optB88-vdW predicts that C10H8Br2Cl2N2Pt in No. 2 (at 4 GPa) has a volume of 11.0 Å³ per atom. Experimentally, C10H8Br2Cl2N2Pt (P-1) at ambient pressure has a volume of 13.07 Å³/atom (150 K, diffraction).
MACE-MPA-0 (machine-learned potential) gives NiCoAs in No. 129 a volume of 12.5 Å³ per atom.
r2SCAN+D3(BJ) predicts that C12H10Cl2HgN2O4 in No. 2 has a volume of 11.0 Å³ per atom. Measurements on C12H10Cl2HgN2O4 (P-1) find a volume of 11.63 Å³/atom (298 K, diffraction).
PET-OMat-S (machine-learned potential) predicts that In3AgHf4 in No. 139 has a volume of 21.1 Å³ per atom.
DFT-HSE06 gives orthorhombic WO3 in No. 60 (-2% biaxial strain in the (001) plane) a volume of 13.6 Å³ per atom. Experimentally, unstrained WO3 (P21/c) has a volume of 13.24 Å³/atom (diffraction).
DFT-PBEsol predicts that AlRu5Nb2 in No. 47 has a volume of 14.4 Å³ per atom.
DFT-r2SCAN gives SnPbMgTe3 in No. 156 (-3% uniaxial strain along [0001]) a volume of 30.9 Å³ per atom.
GFN1-xTB (tight binding) predicts that In7P5As2 in No. 119 has a volume of 27.0 Å³ per atom.